DFT results

compound; symmetry; case; functional; remark; calculated least direct gap [eV]; expt.
Bi6Cu3S10I; Pnma, orthorhombic; using the r²SCAN-relaxed structure; mTASK; -; 1.20; -
α-lithium iridate; C2/m, monoclinic; -; HSEsol; -; 1.21; band gap = 0.34 eV (optical conductivity onset)
CsSmGeSe4; P212121, orthorhombic; -; rVV10; 4f levels left out; 1.42; band gap = 2.2 eV
Cs3As; P63cm; on the r2SCAN+rVV10 structure; mTASK; -; 2.79; -
cubic barium zirconate; -; using the r²SCAN-relaxed structure; an optimally tuned hybrid with spin-orbit coupling; -; 5.50; smallest direct gap = 4.89 eV (cubic perovskite, UV-visible transmittance)
ThOS (thorium oxysulfide); P4/nmm, tetragonal; using the r²SCAN-relaxed structure; G₀W₀@r2SCAN, plus r2SCAN's shift by spin-orbit coupling; -; 2.51; band gap = 2.22 eV (single crystal, single-crystal optical absorption)
K4Nb2S11; Pca21, orthorhombic; -; rev-vdW-DF2; -; 1.36; -
RbCu2VS4; Ama2; on the r2SCAN structure; HSE06 with spin-orbit coupling; -; 2.23; band gap = 1.45 eV (optical measurement)
In2BP3O12; P63/m, hexagonal; -; HSE06+D3; -; 6.21; -
RbAuI3; C2/m, monoclinic; geometry optimized at the r²SCAN+rVV10 level; G₀W₀@HSE06; -; 1.29; -
PbVO2(SeO3)F; Pbca, orthorhombic; -; PBE0; -; 5.03; -
orthorhombic ruthenium sesquisilicide; -; -; HSE; -; 1.14; band gap = 1.04 eV (orthorhombic, single crystal, from electrical measurements)